MgScS2I (space group I-4m2, No. 119), on the lattice of MgScSe2I by HSE -> calculated min. direct gap 2.999 eV
Sn4S5Se3 (space group Cm), Cm order with 46% unlike pairs by PBEsol0 -> calculated min. direct gap 2.219 eV; vs lab value: SnS1.25Se0.75 (alloy, P-3m1): optical gap 1.71 eV (300 K, piezoreflectance)
WMoS3Te (space group P3m1) by GW (G0W0@PBE) -> calculated min. direct gap 1.647 eV
ordered AlSe0.5S0.5 (space group P-3m1, No. 164), on the lattice of Ga2SeS by HSE06@PBE -> calculated min. direct gap 3.015 eV
ordered GeS0.5Te0.5 (space group Cm, No. 8) by HSE06@PBE -> calculated min. direct gap 0.798 eV
SnGeSi2O8 (space group P2/m, No. 10), +3% uniaxial strain along [010], other dimensions held by HSE06@PBE -> calculated min. direct gap 3.547 eV
Ga2AlP3 (space group P3m1), +1% biaxial strain in the (0001) plane by GW (G0W0@LDA) -> calculated min. direct gap 2.440 eV
rubidium tetrafluoroaluminate (space group Pmmn, No. 59) by PW91 -> calculated min. direct gap 7.417 eV